Computed values

Calculations on CuAuAgSn [F-43m] with DFT (PBEsol) yield an electronic DOS in a window of about ±0.4 eV centered on the Fermi energy of 0.245 states/eV per atom and a ΔH_mix relative to Cu2AgSn (Fm-3m) and Au2AgSn (Fm-3m) of 29.93 meV/atom.
Calculations on the (11-20) surface plane of InAl2P3 [P3m1] (4.0 Å thick) with GLLB-SC yield a computed band gap of 3.8 eV.
Calculations on the (110) surface plane of Ta2NbC3 [I4/mmm] (9.0 Å thick) with DFT (PBE) yield a mean nearest-neighbour (NN) spacing of 2.140 Å, a separation of the film's two opposite outermost atomic planes of 6.842 Å and a shortest interatomic contact of 2.053 Å.
With PBE+D3(BJ), we obtain for a neutral Bi monovacancy (next to 3 Se and 3 Te) in Bi2Te2Se [R3m] (35-atom supercell) a mean outward relaxation of the nearest neighbours around the defect of 0.065 Å and a largest displacement magnitude among host-lattice atoms of 0.202 Å.
With r2SCAN meta-GGA, we obtain for a neutral Li antisite on the Mg site in LiMgH3 [R3c] (70-atom supercell) a total spin moment ms of the cell of 1 μB and a highest spin magnetic moment among all atomic sites of 0.050 μB.
With r2SCAN meta-GGA, we obtain for a neutral Ge antisite on the Sn site (site 1 of 2) in ordered Sn0.75Ge0.25O2 [P2/m] (24-atom supercell, referenced to the pure elements) (remark: doubtful: it includes the strain energy of another functional's geometry) a defect formation enthalpy ΔHf of 0.8 eV.
With DFT-LDA, we obtain for a (100) film of VO2 (about 11 Å thick, with Se for the outermost O) an electron work function of 5.2 eV.
With MACE-MPA-0 (machine-learned potential), we obtain for Al3InGa2N6 [P1] a formation energy from the elements of -0.9 eV per atom.
With DFT (PBE), we obtain for the (10-10) surface of In6SbAs2P3 [P31m] (13.0 Å film) an electron affinity of 4.2 eV.
With r2SCAN meta-GGA, we obtain for the (11-20) surface plane of W2CSi [P-6m2] (10.4 Å thick) an electronic DOS in a window of about ±0.2 eV centered on the Fermi energy of 0.407 states/eV per atom.
With r2SCANh, we obtain for Mg substituting for Co in 2H-AgCoO2 [P63/mmc] (1 in 8) a computed largest Eg near the Fermi energy of 1.482 eV, a computed highest occupied to lowest unoccupied eigenvalue gap of 0.258 eV, a total spin moment ms of the cell of 1 μB and a highest spin magnetic moment among all atomic sites of 0.229 μB.
Calculations on a neutral Ga vacancy in InGaO3 [R32] (40-atom cell, from the pure elements) with DFT (PBE) yield a defect formation enthalpy ΔHf of 8.8 eV.
With optB88-vdW, we obtain for an isolated sheet of WMo2S3Se3 [Cm] (1 layer thick) (remark: doubtful) an ionisation energy of 5.4 eV.
Calculations on Y2TaNbO8 [P2] with PBE0@PBE yield a computed band gap of 6.3 eV.
Calculations on a N atom occupying a Se lattice site (site 2 of 2) in Pd2Te2SeS [P3m1] (1-in-6 replacement) with PBE+D3(BJ) yield an a-axis length of 3.831 Å, a c-axis lattice parameter of 19.21 Å, an average of the 3 shortest interatomic distances from the doping site of 2.216 Å and a ΔV_atom/V_atom of -1.804 %.
With PBE+D3(BJ), we obtain for Sr2CuO2I2 [I4/mmm] an a-axis length of 4.034 Å, a c-axis lattice parameter of 19.56 Å, a crystallographic density Dx of 5.474 g/cm^3, a mean nearest-neighbour (NN) spacing of 2.563 Å and an average layer-to-layer distance of 9.778 Å. In the lab, Sr2CuO2I2 (I4/mmm) shows a = 4.03 Å (powder).
With DFT (PBE), we obtain for the (100) surface plane of Rb3PtO2 [P4_2/mnm] (9.7 Å thick) an electron work function of 2.1 eV.
Calculations on TiSnSi2O8 [P3m1] with DFT (PBEsol) yield a crystallographic density Dx of 2.264 g/cm^3, a mean nearest-neighbour (NN) spacing of 1.667 Å, an a-axis length of 5.665 Å, a c-axis lattice parameter of 9.253 Å, a mean interatomic distance between silicon and its 4 nearest neighbouring atoms of 1.617 Å and a mean interatomic distance between tin and its 4 nearest neighbouring atoms of 1.903 Å.
Calculations on NaLiGa2Te4 [I-4] with DFT (PBEsol) yield a speed of sound (shear waves, polycrystal) of 1.316 km/s and a Debye temperature ΘD from the average sound velocity of 139.5 K.
Calculations on cadmium metastannate [C2/m] with DFT (PBE) (remark: doubtful) yield a low-frequency dielectric constant of 13.
Calculations on the (111) surface plane of fcc cobalt metal (12.2 Å thick) with PW91 yield an electronic DOS in a window of about ±0.2 eV centered on the Fermi energy of 0.970 states/eV per atom, a spin polarization near the Fermi level of -68.70 % and a highest spin magnetic moment among all atomic sites of 1.771 μB.
With DFT (PBE), we obtain for an isolated sheet of ordered In0.5Ga0.5Se a computed largest Eg near the Fermi energy of 1.536 eV and a computed highest occupied to lowest unoccupied eigenvalue gap of 1.536 eV.
With DFT (PBE), we obtain for the (110) surface of chalcopyrite ZnGeP2 [I-42d] (5.8 Å film) an electron affinity of 5.1 eV. Experimentally, ZnGeP2 (I-42d) has an electron affinity of 3.58 eV.
Calculations on a neutral Hf antisite on the Ti site in HfZrTiN3 [P3m1] (24-atom supercell) with DFT-LDA yield an electronic DOS in a window of about ±0.4 eV centered on the Fermi energy of 0.329 states/eV per atom.